- rhombohedral PdAu (space group R-3m), uniaxially strained by +1.2% along [1-100]: r2SCAN meta-GGA (remark: doubtful: the average over energy may be far from the value at the Fermi level itself, and can even change the other way) density of states within about 0.2 eV of the Fermi level 0.591 states/eV per atom
- monoclinic Ge3Si3N8 (space group C2): DFT (PBEsol) calculated band gap 2.9 eV
- trigonal ScAlN2 (space group P3m1), ε_biax = -1.5% in the (0001) plane: PET-OMAD-S (machine-learned potential) energy relative to the unstrained cell 3.969 meV/atom, mean in-plane stress, positive in tension -3.416 GPa
- trigonal GeSb2O6 (space group P-31m): DFT (PBE) hole mass (harmonic mean over directions) 0.634 m_e
- B1 lead selenide, ε_biax = +0.8% in the (001) plane: DFT (PBE) hole mass (harmonic mean over directions) 0.138 m_e, energy relative to the unstrained cell 1.395 meV/atom, mean in-plane stress, positive in tension 0.959 GPa [measured: unstrained PbSe (halite, Fm-3m): hole mass 0.34 m_e]
- hexagonal InB3N4 (space group P-6m2): DFT (PBE) (remark: doubtful: the gap is so narrow that the bands may be inverted) hole mass (harmonic mean over directions) 0.261 m_e
- cubic perovskite strontium titanate, ε_biax = +1.5% in the (001) plane: DFT (PBEsol) calculated smallest direct gap 2.102 eV [measured: unstrained SrTiO3 (cubic perovskite, Pm-3m): smallest direct gap 3.77 eV (single crystal, 300 K, spectroscopic ellipsometry)]
- simple cubic Bi (space group Pm-3m), at 1 GPa: r2SCAN+rVV10 volume 33 Å³/atom [measured: Bi (R-3m) at ambient pressure: volume 35.38 Å³/atom (diffraction)]